Simulation summary

Formula, Symmetry, Case, Functional, Remark, Result, experiment
titania, #62, "vanadium replacing Ti, 1 out of 8", RPBE+U, -, total magnetization of the cell 1 μ_B; largest on-site spin moment 1.012 μ_B, -
GdNaSSe(11-20), #160, 8.1-Å-thick slab, SevenNet-0 (machine-learned potential), -, surface formation energy 0.70 J m-2, -
ordered GaTe0.25Se0.5S0.25, #10, "isolated sheet, 1L", HSE06@PBE, doubtful, E_vac − E_CBM 3.82 eV, -
Hf2CSi, Pmn21, "(100) surface, 9.6 Å film", DFT-PBEsol, -, DOS within ~0.2 eV of EF 0.392 states/eV per atom, -
Si7C, #215, "Cu_i^{0}, Si-rich environment, 32 atoms per supercell", SCAN, doubtful: it includes the strain energy of another functional's geometry, defect formation enthalpy ΔHf 0.90 eV, -
ordered In0.375Ga0.625Se, #8, -, PBE+D3(BJ), -, hole effective mass (harmonic mean over directions) 0.167 mₑ, -
BiBaLi(11-20), #187, 4.9-Å-thick slab, DFT-PBEsol, -, surface formation energy 0.54 J m-2, -
ordered Zn0.25Cd0.75Te0.5Se0.5, #42, -, DFT-r2SCAN, -, bulk modulus B0 48 GPa, -
RuCo(110), #123, 10.8-Å-thick slab, DFT-PBE, -, electron work function 4.56 eV, -
ferroelectric LN(11-20), #161, 10.3-Å-thick slab, DFT-PBE, doubtful: it includes the strain energy of another functional's geometry, surface formation energy 0.91 J m-2, -
PbSiAs2, #160, -, DFT-HSE06, doubtful: the gap is so narrow that the bands may be crossed or inverted, calculated minimum vertical band gap 0.693 eV, -
Sc2O3, R-3c, -, DFT (LDA), -, GH 88.06 GPa; Young's modulus (Voigt–Reuss–Hill average) 230.4 GPa; single-crystal elastic constant C11 349.3 GPa; single-crystal elastic constant C12 177.3 GPa; single-crystal elastic constant C13 130.8 GPa; single-crystal elastic constant C33 261.6 GPa, "Sc2O3 (Ia-3): shear modulus = 90.52 GPa (sonic resonance), Young's modulus = 229 GPa (powder, sonic resonance)"
ordered Hf0.5Zr0.5N(11-20), #187, 9.4-Å-thick slab, DFT-PBE, doubtful: it includes the strain energy of another functional's geometry, surface formation energy 2.50 J m-2, -
ordered Sn0.5Ge0.5Sb2Te4, -, isolated sheet, DFT-r2SCAN, -, E_vac − E_CBM 4.11 eV, -
β-MoSi2, P6222, "(11-20) surface, 3.8 Å film", DFT-HSE06, -, electron work function 4.48 eV, MoSi2 (I4/mmm): work function = 4.73 eV
wurtzite ZnS, P63mc, "(10-10) surface, 6.6 Å film", HSE06@PBE, -, calculated energy band gap 3.59 eV, "bulk ZnS (2H, P63mc): band gap = 3.91 eV (2 K, gap at Gamma)"